Simulation summary

Hf₃TeSe₂H₃I₃ (Cm)
functional: HSE06+D3
highest Gamma-point phonon wavenumber of the calculated cell: 1115 cm⁻¹
excess enthalpy over a mechanical mixture of R3m HfTeHI and R3m HfSeHI: 1.401 meV atom⁻¹

Ga₂CrN₃ (C2/m)
functional: r²SCAN
remark: doubtful
harmonic mean of the directional hole effective masses: 1.026 m_0

TiP₂O₆F₂ (P3̄m1), (0001) plane strained biaxially by -1.5%
functional: SevenNet-l3i5+D3(BJ) (machine-learned potential)
volume: 12.9 Å³ per atom

ordered In₀.₅Al₀.₅N (P3m1)
functional: GGA-PBEsol
calculated electronic band gap: 0.63 eV
lab value: In0.5Al0.5N (alloy, wurtzite, P63mc): optical gap = 2.56 eV (film, sputtered on sapphire, degenerate n-type 10^20-10^21 cm-3, Burstein-Moss shifted)

HfCuGeSi (P4/nmm)
functional: HSE
average DOS within approximately ±0.2 eV of the Fermi level: 0.309 states/eV per atom
arithmetic mean of the Voigt and Reuss shear moduli: 86.45 GPa
VRH Young's modulus: 213.3 GPa
C11: 228.0 GPa
C12: 92.19 GPa
C13: 91.97 GPa

NaZnSH (R3̄m)
functional: MS0
formation enthalpy: -0.70 eV per atom

SrPtO₃ (P6₃mc)
functional: PBEsol+U
volume: 14.3 Å³ per atom

ThOF₂ (Pmmn)
functional: vdW-DF-cx
remark: doubtful: it includes the strain energy of another functional's geometry
formation enthalpy: -4.05 eV per atom
lab value: ThOF2 (phase not stated): formation enthalpy = -1665.2 kJ/mol (298 K)

HfNi₄Cu (F4̄3m)
functional: HSE
remark: doubtful: it includes the strain energy of another functional's geometry
formation enthalpy: -0.27 eV per atom

half-Heusler MgPtSb
functional: HSE
lowest zone-center optical phonon frequency (negative if imaginary): 138.5 cm⁻¹

MgZnCdSnSe₄ (I4̄)
functional: TASK
electron effective mass: 0.61 m_0

ordered Na₀.₅Li₁.₅SrO₂ (Cm)
functional: RPA@r2SCAN
remark: doubtful: it includes the strain energy of another functional's geometry
formation enthalpy: -2.27 eV per atom

TaNbInC (P6̄m2)
functional: AM05
formation enthalpy: -0.49 eV per atom

ordered CuIn₀.₅Ga₀.₅Se₂ (I4̄)
functional: PET-OMat-S+D3(BJ) (machine-learned potential)
formation enthalpy: -0.40 eV per atom

Ba₂CrNbS₅O (I4mm)
functional: r²SCAN
remark: not the ground state
theoretical density: 4.699 g/cm3
mean NN distance: 2.440 Å
lattice parameter along the a axis: 6.910 Å
unit-cell parameter c: 8.819 Å
O–neighbour distance averaged over the 2 closest atoms: 2.022 Å
S–neighbour distance averaged over the 2 closest atoms: 2.439 Å

ordered Mg₀.₇₅Zn₀.₂₅Se₀.₅Te₀.₅ (R3m)
functional: GGA-PBEsol
harmonic mean of the directional hole effective masses: 0.350 m_0
arithmetic mean of the Voigt and Reuss shear moduli: 16.00 GPa
VRH Young's modulus: 42.87 GPa
C11: 70.95 GPa
C12: 33.58 GPa

Ga₂S₂Se (Cc), (001) plane strained biaxially by -1%
functional: PET-OMat-S (machine-learned potential)
lowest zone-center optical phonon frequency (negative if imaginary): 61.95 cm⁻¹

PtSn₃S₇Se (R3m)
functional: GGA-PBEsol
formation enthalpy: -0.44 eV per atom

tetragonal Pt₂Si, ε_[001] = +1%, uniaxial
functional: HSE
calculated electronic band gap: 0.00 eV

AuSe₂ (P6₃/mmc)
functional: BLYP
average DOS within approximately ±0.2 eV of the Fermi level: 0.615 states/eV per atom

FeCo₃Pd₂ (P2/m)
functional: optB86b-vdW
average DOS within approximately ±0.2 eV of the Fermi level: 1.043 states/eV per atom
spin polarization P close to the Fermi level: -71.71 %
largest single-site spin moment (m_max): 2.660 μ_B

TaNb3V4Al4 (Pmm2), +1% biaxial strain in the (001) plane, other dimensions held
functional: GGA-PBEsol
lowest zone-center optical phonon frequency (negative if imaginary): 80.89 cm⁻¹

NaCrTiS₄ (Cm), pressurized to 10 GPa
functional: r²SCAN
remark: without LO-TO splitting
highest phonon wavenumber at q = 0 (without LO–TO splitting): 436 cm⁻¹

ordered Mg₀.₈Zn₀.₂Se (R3̄m)
functional: MACE-MPA-0 (machine-learned potential)
lowest zone-center optical phonon frequency (negative if imaginary): 45.28 cm⁻¹

Ba2In2O5 (P21/c)
functional: LMBJ
calculated Eg^dir: 4.287 eV
lab value: Ba2In2O5 (Ima2): optical gap = 2.94 eV (at an unstated temperature, by diffuse reflectance spectroscopy, on a polycrystal)

ScZrRu₂ (Fm3̄m)
functional: LDA
volume: 15.9 Å³ per atom

Y₄GeO₈ (C2/m)
functional: r²SCAN
theoretical density: 5.075 g/cm3
mean NN distance: 2.063 Å
lattice parameter along the a axis: 13.67 Å
cell parameter along the b axis: 3.376 Å
unit-cell parameter c: 9.900 Å
β (conventional cell): 127.2 °
lab value: Y4GeO8 (phase not stated): density = 5.1 g/cm³

ordered Cs₁.₅Li₁.₅As (R3̄m)
functional: r2SCAN+D3(BJ)-ATM
lowest zone-center optical phonon frequency (negative if imaginary): 35.87 cm⁻¹
mean electronic dielectric constant ε∞: 5.343
static refractive index n(0) averaged over directions: 2.312

Rb₂SiF₂Cl₄ (C2/m)
functional: AM05
remark: doubtful
harmonic mean of the directional hole effective masses: 1.540 m_0

CdInGaSe₂Te₂ (C2), ε_[001] = +2.4%, uniaxial
functional: HSE
calculated electronic band gap: 1.75 eV

Ga₂AlN₂P (P3m1)
functional: r²SCAN
lattice parameter along the a axis: 3.361 Å
unit-cell parameter c: 8.456 Å
theoretical density: 4.524 g/cm3
mean NN distance: 2.015 Å
d_min(Ga–first shell): 1.954 Å
largest Ga–ligand distance in the first coordination shell: 2.024 Å

BaLa₂Hg₃ (P4/mmm)
functional: GGA-PBEsol
bulk modulus: 45 GPa